Calculated properties

| Compound | Symmetry | Case | Method | Remark | Result | experimental value |
|---|---|---|---|---|---|---|
| ZrTaC2 | P4/mmm | (110) surface, 4.6 Å film | PET-OMat-S (machine-learned potential) | - | specific surface energy 1.52 J m⁻² | - |
| Si4TiW | F222 | - | PW91 | doubtful: it includes the strain energy of another functional's geometry | ΔEf -0.38 eV per atom | - |
| (11-20) wurtzite indium nitride surface | P6_3mc | thickness t = 5.3 Å | PBEsol | - | valence band maximum below the vacuum level 5.26 eV | - |
| (001) ε-iron monosilicide surface | - | thickness t = 20.0 Å | AM05 | doubtful | calculated band gap Eg 0.00 eV | bulk FeSi (cubic B20, P213): band gap 0.07 eV (single crystal, infrared reflectivity) |